Simulation summary

- Mg$_{4}$STe$_{3}$ [P3m1]: PBEsol volume 30.4 Å³/atom
- MoCuAl$_{2}$ [P4/mmm], -2.4% equibiaxial strain in (100): PBEsol volume 13.5 Å³/atom
- tantalum pentoxide [C2/m], -0.75% equibiaxial strain in (010): HSE06 volume 17.9 Å³/atom; vs measured: unstrained Ta2O5 (Pmmm): volume 12.73 Å³/atom (diffraction)
- Cs2TlBr3 [Immm]: PET-OMat-S (machine-learned potential) volume 46.3 Å³/atom
- famatinite (Cu$_{3}$SbS$_{4}$), uniaxial strain ε = +0.8% along [110]: PET-MAD-S 1.6 (machine-learned potential) volume 19.4 Å³/atom; vs measured: unstrained Cu3SbS4 (I-42m): volume 19.49 Å³/atom (diffraction)
- C12H20CoN2O12 [C2/m], at 0.5 GPa: r2SCAN+rVV10 (remark: doubtful: it relaxed to a cell whose proportions differ from the given one's by over 8%) volume 8.7 Å³/atom; vs measured: C12H20CoN2O12 (C2/m) at ambient pressure: volume 9.18 Å³/atom (293 K, diffraction)
- Sr$_{3}$MoO$_{6}$ [P2$_{1}$/c], at 2 gigapascals: PBEsol volume 14.2 Å³/atom
- tetragonal ZnB2GeN4 [I-42m]: N12 volume 8.1 Å³/atom
- TiNbGe2Si2 [C2]: PBEsol volume 14.9 Å³/atom
- TlMgSbBr$_{6}$ [P312]: r2SCAN volume 35.1 Å³/atom
- Sc3PS2 [C2/c]: MACE-MPA-0 (machine-learned potential) volume 18.0 Å³/atom
- Ba3SrGe2O6 [P-3m1]: r2SCAN+rVV10 volume 18.3 Å³/atom
- Hf$_{6}$RhIn$_{2}$ [P$\bar{6}$2m]: PBEsol volume 20.6 Å³/atom
- NaSbSe$_{2}$ [C2/c]: PBEsol volume 25.6 Å³/atom
- V$_{6}$WSi [Pm$\bar{3}$]: HSE06 volume 13.3 Å³/atom
- β-tellurium dioxide [Pbca], at 8 gigapascals: rev-vdW-DF2 volume 13.4 Å³/atom; vs measured: TeO2 (Pbca) at ambient pressure: volume 15.36 Å³/atom (diffraction)
- Ti4AlN3 [P63/mmc], +2% biaxial strain in the (10-10) plane: MACE-MPA-0 (machine-learned potential) volume 11.6 Å³/atom; vs measured: unstrained Ti4AlN3 (P63/mmc): volume 11.33 Å³/atom (diffraction)
- Cr6In6P2N [C2/m]: PBEsol volume 16.6 Å³/atom
- Ti$_{2}$NbCo$_{6}$Ni$_{3}$ [R3m], +1% equibiaxial strain in (11$\bar{2}$0): r2SCAN volume 11.6 Å³/atom
- orthorhombic iodine: PET-MAD-S 1.6+D3(BJ) (machine-learned potential) volume 40.4 Å³/atom; vs measured: volume 41.15 Å³/atom (100 K, diffraction)
- PuCl3 [P63/m]: PBEsol volume 23.7 Å³/atom; vs measured: volume 24.99 Å³/atom (diffraction)
- PtCo5Al6 [Cmmm], at 4 GPa: EAM (force field) volume 12.9 Å³/atom
- ZnIn$_{4}$As$_{4}$S [R3m]: r2SCAN volume 26.9 Å³/atom
- MoPt3 [Pm-3m], -0.75% biaxial strain in the (001) plane: HSE06 (remark: doubtful) volume 15.2 Å³/atom
- Nb$_{2}$RuCo$_{3}$Si$_{4}$ [P$\bar{4}$m2], at 15 gigapascals: r2SCAN volume 12.4 Å³/atom
- C$_{7}$H$_{7}$ClO$_{4}$ [P$\bar{1}$], +3% equibiaxial strain in (010): r2SCAN+D3(BJ) volume 10.3 Å³/atom; vs measured: unstrained C7H7ClO4 (P-1): volume 10.36 Å³/atom (120 K, diffraction)
- SnPbGe$_{3}$Si [Cm], ordered Cm structure with 57% unlike-atom pairs: r2SCAN volume 27.0 Å³/atom
- CsNa2As [R-3m]: HSEsol volume 33.1 Å³/atom
- L12 Ni$_{3}$Ge: HISS volume 10.8 Å³/atom
- C$_{18}$H$_{10}$I$_{2}$N$_{2}$O$_{4}$ [P2$_{1}$/c]: HSE06+D3(BJ) volume 11.2 Å³/atom; vs measured: volume 12.44 Å³/atom (293 K, diffraction)
- triuranium silicide [I4/mcm], +1.2% equibiaxial strain in (100): r2SCAN volume 19.2 Å³/atom; vs measured: unstrained U3Si (I4/mcm): volume 19.77 Å³/atom (diffraction)
- Zr$_{2}$AuIn$_{3}$ [R$\bar{3}$m]: PET-OMat-S (machine-learned potential) volume 21.5 Å³/atom